Computed values

Q: What does PET-OMAD-S (machine-learned potential) give for epsilon-TiH2 ([001]–[110] shear strain: +2.25%)?
A: The min. optical phonon freq. at Γ (imag. as negative) is 1144 1/cm.

Task: estimate the PET-OMat-S (machine-learned potential) result for A15 Nb3Rh.
Answer: average volume per atom 17.3 Å^3/atom
Experimentally, Nb3Rh (Pm-3n) has a volume of 16.73 Å³/atom (diffraction).